DFT-r2SCAN predicts that TaVPd10 (space group C2/m) has a volume of 15.0 Å3/atom.
DFT-HSE06 predicts that TlY3 (space group Pm-3m, No. 221) ((111)-plane biaxial strain: +0.75%) has a volume of 29.3 Å3/atom.
As measured, Cs2ThCl6 (P-3m1) has a volume of 33.68 Å³/atom (diffraction). DFT-HSE06 predicts that Cs2ThCl6 (space group Fm-3m) has a volume of 37.1 Å3/atom.
In experiments on C10H8N2S2 (P21/c) at ambient pressure, the volume is 10.94 Å³/atom (153 K, diffraction). r2SCAN+D3(BJ)-ATM predicts that C10H8N2S2 (space group P2_1/c, No. 14) (at a pressure of 1 GPa) has a volume of 10.0 Å3/atom.
rVV10 gives MnSe4Ti (space group C2/m, No. 12) a volume of 21.9 Å3/atom.
As measured, AgInS2 (R-3m) has a volume of 19.76 Å³/atom (diffraction). DFT-PBEsol predicts that silver indium sulfide (space group Pmn2_1, No. 31) has a volume of 24.1 Å3/atom.
DFT-r2SCAN predicts that Cr3ReSn4W4 (space group Amm2, No. 38) has a volume of 17.4 Å3/atom.
DFT-PBEsol gives B2 iron monosilicide (uniaxial strain ∥ [001]: -0.5%) a volume of 10.2 Å3/atom.
PET-MAD-S 1.6 (machine-learned potential) predicts that Al3TaTi2 (space group Cmmm, No. 65) (uniaxial strain ∥ [100]: -1.2%) has a volume of 16.2 Å3/atom.
r2SCAN-L gives NaRuS2 (space group P-3m1, No. 164) a volume of 17.7 Å3/atom.
DFT-PBEsol predicts that Ta4W2Mo3 (space group P-3m1) has a volume of 16.3 Å3/atom.
PET-OMat-S (machine-learned potential) predicts that Ba2SrI6 (space group P-62m) has a volume of 41.7 Å3/atom.
Measurements on unstrained BaB2O4 (R3c) find a volume of 13.73 Å³/atom (293 K, diffraction). DFT-r2SCAN predicts that beta-BBO (uniaxial strain ∥ [0001]: +1%) has a volume of 13.9 Å3/atom.
DFT (LDA) predicts that RuZrN2 (space group C2/m) has a volume of 10.3 Å3/atom.
EAM (force field) gives Al2Fe7 (space group P-3m1, No. 164) a volume of 12.4 Å3/atom.
DFT-HSE06 gives AsGa2In4P5 (space group P3m1, No. 156) (uniaxial strain ∥ [1-100]: +4.5%) a volume of 24.9 Å3/atom.